Within DFT (r2SCAN), K2SiP2 (Ibam) is found to have a V/N of 27.1 Å³ per atom.
Within DFT (PBEsol), BaCa3Rh8In4 (R-3m) is found to have a V/N of 22.9 Å³ per atom.
Mn3B4 (C2/m) was studied in DFT (PBEsol), where its V/N equals 7.7 Å³ per atom. Experiment gives Mn3B4 (Immm) a volume of 8.24 Å³/atom (diffraction).
Within DFT (r2SCAN), Sr2ZnNP (P21/m) is found to have a V/N of 21.8 Å³ per atom.
BaScAuTe3 (Cmcm) was studied in DFT (r2SCAN), where its V/N equals 30.7 Å³ per atom.
Zr5Se4 (I4/m) was studied in DFT (PBEsol), where its V/N equals 21.4 Å³ per atom.
Within DFT (r2SCAN), Hf2Zr4PtAu3Ni2Al6 (Cm) is found to have a V/N of 17.4 Å³ per atom.
Nb4NiPt3Si8 (I-42m) was studied in DFT (r2SCAN), where its V/N equals 14.9 Å³ per atom.
Within MACE-MPA-0 (machine-learned potential), CsKNaI3 (C2/m) is found to have a V/N of 46.3 Å³ per atom.
Ca4H3F5 (Pm) was studied in DFT (r2SCAN), where its V/N equals 12.1 Å³ per atom.
Mg4NiRhCo2Sb4 (I222) was studied in MACE-MPA-0 (machine-learned potential), where its V/N equals 18.8 Å³ per atom.
Within r2SCAN+D3(BJ)-ATM, Pd6CuAl2 (Fmmm) is found to have a V/N of 14.0 Å³ per atom.
Within DFT (PBEsol), Ag2Cu7 (C2/m) is found to have a V/N of 12.6 Å³ per atom.
Ni2CuAl2 (R3m) was studied in DFT (r2SCAN), where its V/N equals 12.1 Å³ per atom.
Within DFT (r2SCAN), CsRbPb2Br6 (P4/mmm) is found to have a V/N of 41.7 Å³ per atom.
Within DFT (r2SCAN), Ba3Bi2 (P-3m1) is found to have a V/N of 47.3 Å³ per atom.
Within DFT (r2SCAN), Hf6CN (P312) is found to have a V/N of 17.7 Å³ per atom.
Within DFT (PBEsol), Hf3AlP (Cmcm) is found to have a V/N of 19.3 Å³ per atom.
Sc2SbSe (P-6m2) was studied in PET-OMat-S (machine-learned potential), where its V/N equals 23.6 Å³ per atom.
Within DFT (r2SCAN), Rh2As2TeSe (P21) is found to have a V/N of 18.9 Å³ per atom.
Within DFT (r2SCAN), LaRh2B2N (I4/mmm) is found to have a V/N of 12.6 Å³ per atom.
Within DFT (r2SCAN), Mg2Y3 (P4/mmm) is found to have a V/N of 29.0 Å³ per atom.
Pd5Se4 (P21/c) was studied in PET-OMAD-S (machine-learned potential), where its V/N equals 18.2 Å³ per atom.
Within WC, Sr4Ag (Fmmm) is found to have a V/N of 39.4 Å³ per atom.
Within PET-OMat-S (machine-learned potential), SrIrCoO6 (P312) is found to have a V/N of 13.5 Å³ per atom.
Mg2Al2Te2Se3 (C2/m) was studied in PET-OMAD-S+D3(BJ) (machine-learned potential), where its V/N equals 24.0 Å³ per atom.
SnGe4C2Si (I-4) was studied in hybrid DFT (HSE06), where its V/N equals 17.3 Å³ per atom.
LiCuAg2ZrSe4 (P-42m) was studied in TM, where its V/N equals 23.6 Å³ per atom.
Within HSE12, MgBe5NiO8 (Immm) is found to have a V/N of 7.0 Å³ per atom.
Cs2KRbTe6 (Cm) was studied in DFT (r2SCAN), where its V/N equals 43.7 Å³ per atom.
Hf6PdGa2 (P-62m) was studied in SevenNet-l3i5 (machine-learned potential), where its V/N equals 20.1 Å³ per atom.
Tl4Cr2F2ICl5 (C2/m) was studied in DFT (PBEsol), where its V/N equals 24.9 Å³ per atom.